DFT results

ScZr2Te4 (C2/m) | r²SCAN+rVV10 | net moment: 0.00 μB/atom
Heusler Co2VSi | DFT-r2SCAN | shear modulus: 110 GPa | Young's modulus: 287 GPa
ordered YTe0.2Se0.8 (C2/m) | r²SCAN+rVV10 | shear modulus: 35 GPa | Young's modulus: 92 GPa
BaPd2Ga (Pnma) | r²SCAN+rVV10 | density: 8.20 g/cm³ | energy above competing phases: 74 meV/atom | cohesive energy: 4.19 eV/atom | states at Fermi level: 0.46 per eV per atom
CaSnO3 (Pnma) | TASK | calculated excess of the least direct gap over the band gap in TASK: 0.11 eV
CsTmHgS3 (Cmcm) | r²SCAN+rVV10 | bulk modulus: 33 GPa
LiCa2Pd3 (R-3m), (01-12) face | RPBE | adsorption energy of H by RPBE: -0.57 eV
chalcopyrite MgGeSb2 | DFT-HSE06 | calculated band gap: 1.00 eV
LiCu3TiTe4 (P-43m) | the study of doping limits (r²SCAN+rVV10, against HSE06's band edges) | n-type doping limit below the conduction-band bottom: 1.29 eV | p-type doping limit above the valence-band top: -0.06 eV | lower doping limit: -0.06 eV
Y3C4 (P4/mnc), (100) face | DFT-r2SCAN | adsorption energy of whole H2 in r2SCAN: -0.14 eV
LaEuMg4 (F-43m), (110) face | r²SCAN+rVV10 | surface energy: 0.95 J/m2
Co4Ga13 (C2/m), (11-1) face | DFT-r2SCAN (remark: on (11−1), next to Co and Ga) | barrier to splitting adsorbed N2 in r2SCAN: 3.38 eV | energy of N2's fragments side by side in r2SCAN: 0.82 eV | transition-state energy for splitting N2 in r2SCAN: 2.329 eV
Sr3SiO5 (P4/ncc) | DFT-HSE06 | volume: 14.8 Å³/atom; vs observed: volume = 14.44 Å³/atom (diffraction)
K3Ca2TaO6 (C2/m) | DFT-r2SCAN | density: 4.40 g/cm³ | energy above competing phases: -4 meV/atom | cohesive energy: 5.36 eV/atom
La8Sc7SbO24 (P-1) | DFT-HSE06 | calculated band gap with spin-orbit coupling: 3.16 eV | density: 5.92 g/cm³ | energy above competing phases: 59 meV/atom
Tb2C2Te (C2/c) | DFT-r2SCAN | energy of formation: -0.94 eV/atom